DFT results

| formula | symmetry | case | theory | remark | result | measured |
|---|---|---|---|---|---|---|
| ordered Cd0.5Zn0.5S0.25Te0.75 | Amm2 | - | RS-DDH | - | computed band-gap energy 1.22 eV | - |
| Al2CuPt | P-6m2 | - | r²SCAN | - | density of electronic states g(E) within roughly 0.2 eV on either side of the Fermi level 0.314 states/eV per atom; directionally averaged bare plasma frequency 6.350 eV; ħω_p,ab 5.519 eV; Drude plasma energy ħω_p along the c axis 7.749 eV; orientationally averaged ρλ figure of merit 11.45 10⁻¹⁶ Ω m²; (ρλ)_ab 12.32 10⁻¹⁶ Ω m² | - |
| Mn2EuAs2 | P-3m1 | - | HSE | not the ground state | computed band-gap energy 0.00 eV | - |
| ordered InP0.2Sb0.8 | R3m | - | GGA-PBEsol | - | Debye temperature (elastic) 204.1 K | - |
| ordered CsSr0.5Ca0.5Br3 | Fm-3m | - | evGW0@r2SCAN | - | computed E_g (direct) 7.093 eV | - |
| SnCdAg2S4 | Pm | - | LDA | - | cell volume per atom 23.2 Å³ per atom | - |
| Ag2BaGe2 | I4/mmm | - | LDA+SOC | - | density of electronic states g(E) within roughly 0.2 eV on either side of the Fermi level 0.365 states/eV per atom | - |
| ordered Mg0.5Hg0.5O | R-3m | +1.2% uniaxial strain along [0001] | rev-vdW-DF2 | - | strain energy per atom 2.187 meV per atom; uniaxial stress σ (positive in tension) 4.455 GPa | - |
| ordered GeS0.5Se0.5 | I41/amd | - | B3PW91 | - | cell volume per atom 21.1 Å³ per atom | - |
| ZrPt2S2Te4 | P3m1 | +2.25% biaxial strain in the (0001) plane, other dimensions held | r2SCAN+rVV10 | - | mean nearest-neighbour distance 2.690 angstrom; shortest Zr–X distance (X in the first shell) 2.897 angstrom; d_max from Zr to its first coordination shell 2.901 angstrom | - |
| zinc-blende CdS | F-43m | - | r²SCAN | without LO-TO splitting | highest-frequency Γ mode without LO–TO splitting 228 cm-1 | CdS (F-43m): highest zone-centre phonon = 246 cm⁻¹ (film, 4.1 nm, 100 K, in situ resonant Raman) |
| ordered Mg0.5Hg0.25Zn0.25Te0.5S0.5 | Fmm2 | - | r2SCAN+rVV10 | - | computed band-gap energy 1.31 eV | - |
| AlGa2LuO6 | R-3 | - | r²SCAN | - | cell volume per atom 10.7 Å³ per atom | - |
| CrB-type TaB | - | +1.5% uniaxial strain along [001] | GGA-PBEsol | - | computed band-gap energy 0.00 eV | unstrained TaB (Cmcm): band gap = 0 eV (a metal, no gap) |
| AlGaHgTeS2Se | P1 | - | GGA-PBEsol | doubtful | ε(0) 12.7 | - |
| CeAg2In | Fm-3m | - | r²SCAN | - | formation enthalpy -0.36 eV atom⁻¹ | - |